First-principles data

DFT (r2SCAN) run on La6Mg5O24Ti5 (space group P-1, #2) finished: magnetic moment per atom = 0.0 Bohr magnetons per atom
GW (G0W0 from r2SCAN) run on lithium metaborate (LiBO2) (space group Cc, #9) finished: calculated band gap = 11.8 eV; vs experiment: LiBO2 (P21/c): optical gap 7.56 eV (vacuum-UV transmission cutoff)
r2SCAN+U run on Co7(CO3)(P2O7)3 (space group P-1) finished: mass loss as O2 in the first decomposition step = 3.2 %
DFT (r2SCAN) run on Rb3K3P2 (space group P3m1) finished: magnetic moment per atom = 0.0 Bohr magnetons per atom
r2SCAN+rVV10 run on Au2Sn2O3 (space group Pm) finished: formation enthalpy = -1.2 eV/atom
r2SCAN+U run on As2CdCuY (space group P3m1, #156) finished: magnetic moment per atom = 0.0 Bohr magnetons per atom
DFT-PBEsol run on AlC4V4 (space group I4/m, #87) finished: bulk elastic modulus = 243 GPa
DFT (r2SCAN) run on Cs3RbAu4 (space group Pm-3m) finished: formation enthalpy = -0.3 eV/atom
r2SCAN+U run on NiO6SiY2 (space group I-42d, #122) (remark: the magnetic order is undecided) finished: maximum atomic magnetic moment μ_max = 1.70 μB, Js = 0.00 T, energy by which FM order is favored over the best competing order = -2 meV per magnetic atom
r2SCAN+DMFT at 600 K with U = 4 eV run on AlBO4V (space group Pnma, #62), u: 4.0, double counting: following, bands: r2scan, kelvin: 600 finished: share of the density of states projected onto magnetic ions at the poorer gap edge in dynamical mean-field theory (0 if there is no gap or a wide band sets it) = 94 %
r2SCAN+rVV10 run on Cu2Ge2Te3 (space group P1, #1) finished: volume per atom = 26 Å3/atom
r2SCAN+rVV10 run on AsCu6P2 (space group P-3m1, #164) finished: formation enthalpy = -0.1 eV/atom
r2SCAN+U run on BaNiO2 (space group P4/nmm, #129) finished: maximum atomic magnetic moment μ_max = 1.62 μB, Js = 0.00 T, energy by which FM order is favored over the best competing order = -16.2 meV per magnetic atom
DFT (r2SCAN) run on rutile germanium(IV) oxide finished: crystal density = 6.22 g/cm3, formation energy with respect to competing phases = -472 meV per atom, cohesive energy Ec = 5.00 eV/atom; vs experiment: density 6.24 g/cm³ (tetragonal), cohesive energy 340.9 kcal/mol (rutile)
r2SCAN+rVV10 run on AsCdGaO (space group P-1, #2) finished: crystal density = 5.92 g/cm3, formation energy with respect to competing phases = 97 meV per atom, cohesive energy Ec = 3.50 eV/atom
hybrid DFT (HSE06) run on Ba2Fe2O5 (space group Ama2) finished: magnetic moment per atom = 0.0 Bohr magnetons per atom
DFT (r2SCAN) run on Ba4Zn3Fe2Si3O16 (space group P1) finished: crystal density = 4.78 g/cm3, formation energy with respect to competing phases = 33 meV per atom, cohesive energy Ec = 5.52 eV/atom
r2SCANh run on barium zinc tungstate (Ba2ZnWO6) (space group Fm-3m, #225) finished: volume per atom = 13 Å3/atom; vs experiment: volume 13.37 Å³/atom (diffraction)
DFT (r2SCAN) run on OZr3 (space group P-31m, #162) finished: shear modulus = 70 GPa, Young's modulus = 180 GPa
DFT (r2SCAN) run on Al21C2N (space group P321, #150), NM calculation finished: crystal density = 2.78 g/cm3, cohesive energy Ec = 4.08 eV/atom, DOS at the Fermi level = 0.283 per eV per atom
r2SCAN+rVV10 run on AsCuFeI (space group C2/m, #12) finished: magnetic moment per atom = 0.0 Bohr magnetons per atom
the RPA on the bulk modulus (on r2SCAN's orbitals) run on B3Ca5FO9 (space group Cm, #8) finished: bulk modulus K calculated within the RPA = 97 GPa
DFT (r2SCAN) run on Hf4Li2N9V3 (space group C2/m, #12) finished: formation enthalpy = -1.6 eV/atom
DFT (r2SCAN) run on Mg3N12W7 (space group P-31m, #162) finished: bulk elastic modulus = 281 GPa
hybrid DFT (HSE06) run on Fe3Mn2O24Sr4Y4Zr3 (space group Cc, #9) finished: calculated band gap = 2.4 eV
r2SCAN+rVV10 run on BeAl2Sn2N4 (space group P3m1) finished: formation enthalpy = -0.6 eV/atom
DFT (r2SCAN) run on GeInN3Zn (space group P21, #4) finished: magnetic moment per atom = 0.0 Bohr magnetons per atom
r2SCAN+rVV10 run on SbI (space group P21/m), no spin finished: crystal density = 5.14 g/cm3, cohesive energy Ec = 2.28 eV/atom, DOS at the Fermi level = 0.004 per eV per atom
DFT (r2SCAN) run on CoZn (space group P-6m2, #187) finished: volume per atom = 12 Å3/atom
DFT (r2SCAN) run on MnTi3 (space group Pm-3n, #223) finished: formation enthalpy = 0.0 eV/atom
r2SCAN+U+rVV10 run on Tl2Mn(SO4)2·6H2O (space group P21/c, #14) finished: calculated smallest direct band-gap energy Eg,dir = 3.80 eV
DFT (r2SCAN) run on F8HfPb (space group I-4m2, #119) finished: mean Li half-cell voltage on discharge to 1.5 V = 3.87 V, specific capacity Q for Li at potentials ≥ 1.5 V = 199 mAh/g, relative volume change upon reaction with lithium down to 1.5 V = 26 %